Within PBEsol, the (110) surface of Mg2SSe [P4/mmm] (13.3 Å film) is found to have an ionization energy of 5.42 eV.
ordered Ga0.5Al0.5N [Pmn21] was studied in PBE, where its a-axis length equals 3.172 Å, its unit-cell parameter b equals 5.495 Å, its c lattice constant equals 5.136 Å, its density equals 4.627 g cm⁻³, its mean nearest-neighbour (NN) spacing equals 1.915 Å and its average distance between Ga and its 4 nearest neighbours equals 1.965 Å.
Within PET-OMat-S (machine-learned potential), Co3NiAg4Cu8 [P3m1] is found to have a V/N of 13.2 Å³ per atom.
scandium aluminate [R3c] was studied in PBE, where its V/N equals 10.1 Å³ per atom. In experiments on ScAlO3 (Pnma), the volume is 9.30 Å³/atom (293 K, diffraction).
Pd6SiGe2 [P-6] was studied in r2SCAN, where its N(E) within ~0.4 eV of EF equals 0.207 states/eV per atom.
Within PBEsol, a sheet of FeCl2 [R-3m] (1 layer) is found to have a work function φ of 5.14 eV.
The (001) surface of monoclinic HfO2 [P21/c] (10.3 Å film) was studied in SevenNet-l3i5 (machine-learned potential), where its surface energy γ equals 1.32 J m⁻².
Within LDA, a sheet of InS [C2/m] (1 layer) is found to have an electron band mass of 0.36 m₀.
Within PBEsol, ScGe2NbTe8 [Cm] is found to have an a-axis length of 16.00 Å, a unit-cell parameter b of 3.852 Å, a c lattice constant of 10.83 Å, a density of 6.491 g cm⁻³, a mean nearest-neighbour (NN) spacing of 2.723 Å and an angle β between the conventional lattice vectors a and c of 90.01 deg.
Si_C (site 5 of 5) in Al4HfZrC5 [Cm] (1/15 substitution) was studied in rev-vdW-DF2, where its N(E) within ~0.4 eV of EF equals 0.174 states/eV per atom.
Within r2SCAN+D3(BJ), Cd3Br4Cl2 [P-1] is found to have a formation enthalpy of -1.28 eV atom⁻¹.
Within PBE, O_P (next to 6 Ti) in TiWCP [P-6m2] (1/8 substitution) is found to have an a-axis length of 3.181 Å, a c lattice constant of 11.28 Å, a mean dopant–neighbour distance over the 6 closest atoms of 2.410 Å and a relative variation of the volume per atom of -1.663 %.
Within rVV10, a (10-10) film of CdSe (about 8 Å thick, with S for the outermost Se) is found to have a calculated Eg of 1.32 eV.
In3Ga2P2As3 [R3m] was studied in HSE06, where its calculated Eg^dir equals 0.653 eV.
Within SevenNet-l3i5 (machine-learned potential), Zr3C2 [R-3c] is found to have a V/N of 15.7 Å³ per atom.
The (111) face of lead difluoride [Fm-3m] (10.4 Å thick layer) was studied in SevenNet-0 (machine-learned potential), where its surface energy γ equals 0.22 J m⁻².
The (100) surface of NbAs [I41md] (5.2 Å film) was studied in PBE, where its work function φ equals 4.61 eV.
Within LDA, the (100) face of chromium arsenide [Pnma] (11.2 Å thick layer) (remark: doubtful: the cells may differ in a second way, such as a distortion that only some of them made, so their differences needn't come from the stated change) is found to have a work function φ of 5.09 eV.
Within PBE, neutral Te_i in wurtzite cadmium telluride (cadmium-rich, 36 atoms/cell) (remark: doubtful: it includes the strain energy of another functional's geometry) is found to have an E_form of 2.68 eV.
A 2D sheet of GeCrTe3 was studied in HSE06, where its EA equals 4.19 eV.
Within WC, ordered Hf0.25Ti0.75O2 [Cmmm] is found to have a V/N of 10.9 Å³ per atom.
Sc2InN3 [C2/m] was studied in PBE, where its formation enthalpy equals -1.11 eV atom⁻¹.
Within MACE-MPA-0 (machine-learned potential), ordered Sn0.25Si0.75 [P3m1] is found to have a V/N of 24.0 Å³ per atom.
Within PBEsol, the (100) surface of NiIn2 [I4/mcm] (9.5 Å film) (remark: doubtful) is found to have a N(E) within ~0.2 eV of EF of 0.460 states/eV per atom.